Within r2SCAN+rVV10, molybdenum diselenide (MoSe2) [P31m, no. 157] (remark: without LO-TO splitting) is found to have a highest-frequency Γ mode without LO–TO splitting of 341 cm⁻¹. In the lab, MoSe2 (bilayer, P63/mmc) shows a highest zone-centre phonon of 354 cm⁻¹ (few layers, 2 layers, 4 K, near-resonant Raman).
Within DFT-HSE06, La2LiO6Ta [R-3, no. 148] (remark: without LO-TO splitting) is found to have a highest-frequency Γ mode without LO–TO splitting of 771 cm⁻¹.
ordered LiBr1.5Cl0.5O2 [P1, no. 1] was studied in r2SCAN+rVV10 (remark: without LO-TO splitting), where its highest-frequency Γ mode without LO–TO splitting equals 870 cm⁻¹.
ordered K0.5Na0.5N3 [Cmme, no. 67] was studied in DFT-r2SCAN (remark: without LO-TO splitting), where its highest-frequency Γ mode without LO–TO splitting equals 2180 cm⁻¹.
Cl7Ge2Li3 [P-1, no. 2] was studied in r2SCAN+rVV10 (remark: without LO-TO splitting), where its highest-frequency Γ mode without LO–TO splitting equals 367 cm⁻¹.
Within DFT-r2SCAN, kotoite (magnesium orthoborate) (remark: without LO-TO splitting) is found to have a highest-frequency Γ mode without LO–TO splitting of 1327 cm⁻¹.
Within DFT-r2SCAN, half-Heusler HfIrSb (remark: without LO-TO splitting) is found to have a highest-frequency Γ mode without LO–TO splitting of 175 cm⁻¹.
ZnPt(CN)4 [P-42m] was studied in DFT-r2SCAN (remark: without LO-TO splitting), where its highest-frequency Γ mode without LO–TO splitting equals 2268 cm⁻¹.